First-principles data

| Formula | Space group | measured | Functional | Result |
|---|---|---|---|---|
| Sr3TiRuO7 | I4mm | - | r2SCAN | saturation magnetization 0.15 T; spin polarisation at the Fermi level -98 % |
| YMnCoSi₂ | I4̄m2, no. 119 | - | r2SCAN | saturation magnetization 0.53 T; spin polarisation at the Fermi level 68 % |
| HfNb₃(PO₄)₆ | R3, no. 146 | - | r2SCAN | saturation magnetization 0.024 T |
| HfMnRuIr | F4̄3m, no. 216 | - | r2SCAN | saturation magnetization 0.80 T; spin polarisation at the Fermi level 82 % |
| TiNbMn₂ | P4/mmm, no. 123 | - | r2SCAN | saturation magnetization 0.13 T; spin polarisation at the Fermi level -52 % |
| HfCoZn | P6̄2m, no. 189 | - | r2SCAN | saturation magnetization 0.047 T; spin polarisation at the Fermi level 3 % |
| Co3Pd | Pm-3m | - | r2SCAN | saturation magnetization 1.48 T; spin polarisation at the Fermi level -62 % |
| CoIr3 | P63/mmc | - | r2SCAN | saturation magnetization 0.73 T; spin polarisation at the Fermi level -14 % |
| Cd₂RhO₄ | Pbam, no. 55 | - | r2SCAN | saturation magnetization 0.14 T; spin polarisation at the Fermi level -100 % |
| Ca₂NiIr₃Ge₄ | P4̄m2, no. 115 | - | r2SCAN | saturation magnetization 0.032 T; spin polarisation at the Fermi level 7 % |
| MnNi₆Al | P4/mmm, no. 123 | Mn0.5Al0.5Ni3 (alloy, Pm-3m): saturation moment per atom 0.465 μB (Spontaneous magnetisation extrapolated to 0 K) | r2SCAN | saturation magnetization 0.84 T; spin polarisation at the Fermi level -25 % |
| CoRh₂GeO₆ | R3, no. 146 | - | r²SCAN+U | saturation magnetization 0.34 T |
| Rh8Al | I4/mmm | - | r2SCAN | saturation magnetization 0.18 T; spin polarisation at the Fermi level -13 % |
| Ce₄C₂I₂Br₃ | C2/m, no. 12 | - | r²SCAN+rVV10 | saturation magnetization 0.008 T; spin polarisation at the Fermi level 17 % |
| Zn2MnSiO6 | P21 | - | r²SCAN+U | saturation magnetization 0.32 T |
| BaCaMg₂Ni | P4/mmm, no. 123 | - | r2SCAN | saturation magnetization 0.059 T; spin polarisation at the Fermi level 11 % |
| CsKReS₄ | P2₁/m, no. 11 | - | r²SCAN+rVV10 | saturation magnetization 0.056 T; spin polarisation at the Fermi level 100 % |
| Sc2Mn4Ga3C3 | C2/c | - | r2SCAN | saturation magnetization 0.12 T; spin polarisation at the Fermi level 0.0 % |
| Sc₂As | Pnma, no. 62 | - | r2SCAN | saturation magnetization 0.19 T; spin polarisation at the Fermi level 8 % |
| K3PuI6 | P21/c | - | r²SCAN+U | saturation magnetization 0.13 T |
| In2CrCl4 | I4/mmm | - | r²SCAN+U+rVV10 | saturation magnetization 0.25 T; spin polarisation at the Fermi level 100 % |
| YW₂Fe₁₀ | Immm, no. 71 | - | r2SCAN | saturation magnetization 1.52 T; spin polarisation at the Fermi level -8 % |
| Hf3RuAl3Si2 | P-62m | - | r2SCAN | saturation magnetization 0.021 T; spin polarisation at the Fermi level -4 % |
| Rb4NpI7 | C2/m | - | r²SCAN+U | saturation magnetization 0.069 T |
| Sr₂ZnTaO₆ | P2₁/c, no. 14 | - | r2SCAN | saturation magnetization 0.092 T; spin polarisation at the Fermi level -88 % |
| Li₂Fe₃PtO₈ | R3̄m, no. 166 | - | r²SCAN+U | saturation magnetization 1.09 T; spin polarisation at the Fermi level 100 % |
| MnTh₃N₆ | Cmc2₁, no. 36 | - | r2SCAN | saturation magnetization 0.076 T; spin polarisation at the Fermi level 100 % |
| CeAu₂Cd | Fm3̄m, no. 225 | - | r2SCAN | saturation magnetization 0.15 T; spin polarisation at the Fermi level 16 % |
| Eu₂AlSbO₇ | Imma, no. 74 | - | r2SCAN | saturation magnetization 1.05 T |
| ZrMn₂Pt₉ | P4/mmm, no. 123 | - | r2SCAN | saturation magnetization 0.59 T; spin polarisation at the Fermi level 24 % |
| Ag₂MnAlSe₄ | I4̄, no. 82 | - | r²SCAN+rVV10 | saturation magnetization 0.24 T; spin polarisation at the Fermi level 100 % |
| Mg₂ZrNi | P4mm, no. 99 | - | r2SCAN | saturation magnetization 0.064 T; spin polarisation at the Fermi level 0.0 % |